DFT results

HSEsol predicts that Sm2O3 (C2/m) has a volume of 15 Å³ per atom. Experimentally, it has a volume of 14.97 Å³/atom (diffraction). BEEF-vdW gives CdFe2O4 spinel ferrite a lattice constant a of 8.836 Å. When CdFe2O4 (Fd-3m) is measured, a = 8.7 Å (spinel). vdW-DF-cx predicts that CsCl-type thallous bromide has a bulk modulus of 26 GPa. Experimentally, TlBr (Pm-3m) has a bulk modulus of 22.3 GPa (single crystal, 298 K, from single-crystal elastic constants). optB88-vdW gives beta-iron monoboride (Pnma, orthorhombic) a bulk modulus of 285 GPa. Experiment gives it a bulk modulus of 248 GPa (powder, X-ray diffraction in a diamond anvil cell to 24 GPa). HSE predicts that layered lithium cobaltate (remark: the highest of several in any direction) has a LO phonon at Γ of 738 cm⁻¹. HSE06+D3 predicts that diiron phosphide (Fe2P) (P-62m, hexagonal) has a spin moment of Fe of 2.99 μB. In experiments on it, the ordered moment is 0.92 μB (single crystal, for Fe, 77 K, polarized neutron diffraction at liquid-nitrogen temperature). BLYP predicts that ErPdSb (F-43m) has an isotropic shear modulus of 36.6 GPa, an isotropic Young's modulus of 95.1 GPa, an isotropic Poisson's ratio of 0.298, an elastic constant C11 of 119 GPa, an elastic constant C12 of 58.5 GPa and an elastic constant C13 of 58.5 GPa. Measurements on ErPdSb (F-43m) find a Young's modulus of 123 GPa (half-Heusler, polycrystal, spark plasma sintered, PEM). revPBE gives NaGe3P3 (Pmc2_1, orthorhombic) a lattice constant a of 3.686 Å, a lattice constant b of 8.644 Å and a lattice constant c of 10.719 Å. In the lab, NaGe3P3 (Pmc21) shows a = 3.628, b = 8.407, c = 10.332 Å (93 K, diffraction, on the paper's own axes).